formula & space group & method & remark & result & measured \\
\hline
trigonal CuNCl & P-3m1, No. 164 & r2SCAN+D3 & - & calculated smallest valence-to-conduction band separation at the same k-point 2.40 eV & - \\
rhombohedral PbSn(BO3)2 & R-3, No. 148 & HSE06 & - & calculated smallest valence-to-conduction band separation at the same k-point 5.53 eV & - \\
monoclinic Fe(OH)2F & Cc, No. 9 & r2SCAN+U & - & calculated smallest valence-to-conduction band separation at the same k-point 3.22 eV & - \\
rhombohedral barium calcium tungstate & R-3, No. 148 & HSE06 & - & calculated smallest valence-to-conduction band separation at the same k-point 4.36 eV & Ba2CaWO6 (I4/m): band gap 3.6 eV (powder, diffuse reflectance) \\
PbFCl-type calcium fluorochloride & - & r2SCAN & - & calculated smallest valence-to-conduction band separation at the same k-point 6.29 eV & - \\
RbPrO2 & R-3m & HSE06 & 4f levels left out & calculated smallest valence-to-conduction band separation at the same k-point 4.77 eV & - \\
rhombohedral cesium lead fluoride & - & HSE06 & - & calculated smallest valence-to-conduction band separation at the same k-point 4.79 eV & - \\
trigonal Cd4I5Cl & P3m1, No. 156 & HSE06 & - & calculated smallest valence-to-conduction band separation at the same k-point 2.76 eV & - \\
tetragonal NdBi2O4Br & P4/mmm, No. 123 & HSE06 & 4f levels left out & calculated smallest valence-to-conduction band separation at the same k-point 2.82 eV & - \\
orthorhombic BaFe2S3 & Amm2, No. 38 & r2SCAN+rVV10 & - & calculated smallest valence-to-conduction band separation at the same k-point 1.08 eV & - \\
cinnabar (HgS) & P3121 & HSE06+D3 & - & calculated smallest valence-to-conduction band separation at the same k-point 2.21 eV; calculated band gap in the presence of spin-orbit coupling 2.13 eV; density 8.38 g/cm³; ΔE vs. competing phases -174 meV atom⁻¹ & band gap 2.27 eV (roughly, an optical gap, at an unstated temperature), band gap 2.0 eV (hexagonal, 300 K), density 8.1 g/cm³ (alpha, 298 K) \\
orthorhombic RaLaCuSe3 & Cmcm, No. 63 & HSE06 & - & calculated smallest valence-to-conduction band separation at the same k-point 2.30 eV & - \\
triclinic LiMoNF5 & P-1, No. 2 & r2SCAN & - & calculated smallest valence-to-conduction band separation at the same k-point 1.81 eV & - \\
tetragonal La4CdZnO6S2 & I-4m2, No. 119 & HSE06 & - & calculated smallest valence-to-conduction band separation at the same k-point 2.63 eV & - \\
monoclinic Fr2MnTeO6 & C2/m, No. 12 & r2SCAN+U & - & calculated smallest valence-to-conduction band separation at the same k-point 1.16 eV & - \\
cubic Sb4Si3S12 & P23, No. 195 & HSE06 & - & calculated smallest valence-to-conduction band separation at the same k-point 1.51 eV & - \\
orthorhombic ScFe2Si2 & Pbcm, No. 57 & r2SCAN & - & calculated smallest valence-to-conduction band separation at the same k-point 0.35 eV & - \\
K2Ni3Te4 & Fmmm & HSE06 & - & calculated smallest valence-to-conduction band separation at the same k-point 1.32 eV & - \\
monoclinic KCu3Te2 & C2/m, No. 12 & HSE06 & - & calculated smallest valence-to-conduction band separation at the same k-point 1.14 eV & - \\
triclinic FeRhSb5Se & P1, No. 1 & HSE06 & - & calculated smallest valence-to-conduction band separation at the same k-point 0.57 eV & - \\
trigonal Mg2VO3 & P-3m1, No. 164 & r2SCAN & - & calculated smallest valence-to-conduction band separation at the same k-point 1.52 eV & - \\
triclinic Li2(IO3)2(O2) & P1, No. 1 & HSE06 & - & calculated smallest valence-to-conduction band separation at the same k-point 3.71 eV & - \\
orthorhombic CsCaBr2Cl & Cmcm, No. 63 & PBE & - & calculated smallest valence-to-conduction band separation at the same k-point 4.62 eV & - \\
trigonal Ag6Mo2O7ClF3 & P3m1, No. 156 & HSE06 & - & calculated smallest valence-to-conduction band separation at the same k-point 3.59 eV & - \\
monoclinic CsB3S5 & C2, No. 5 & PBE & - & calculated smallest valence-to-conduction band separation at the same k-point 2.35 eV & - \\
monoclinic CsLa2CuSe6 & C2/c, No. 15 & HSE06 & - & calculated smallest valence-to-conduction band separation at the same k-point 1.52 eV & - \\
YSiF7 & P21 & HSE06 & - & calculated smallest valence-to-conduction band separation at the same k-point 10.19 eV & - \\
triclinic WSb2O6 & P-1, No. 2 & r2SCANh & - & calculated smallest valence-to-conduction band separation at the same k-point 2.49 eV; calculated band gap in the presence of spin-orbit coupling 2.48 eV; density 6.80 g/cm³; ΔE vs. competing phases -18 meV atom⁻¹ & WSb2O6 (tungstibite, P21212): density 6.9 g/cm³ (single crystal); WSb2O6 (P-1): band gap 2.38 eV (nanostructure, UV-vis absorption edge of a suspension) \\
TlAuS & Pnma & HSE06 & - & calculated smallest valence-to-conduction band separation at the same k-point 0.78 eV; calculated band gap in the presence of spin-orbit coupling 0.66 eV & - \\
tetragonal RbAgCl4 & I4/mcm, No. 140 & HSE06 & - & calculated smallest valence-to-conduction band separation at the same k-point 1.93 eV & - \\
BaAuI & Pnma & HSE06 & - & calculated smallest valence-to-conduction band separation at the same k-point 1.56 eV & - \\
orthorhombic RbRhIrF6 & Pmmm, No. 47 & r2SCAN & - & calculated smallest valence-to-conduction band separation at the same k-point 0.51 eV & - \\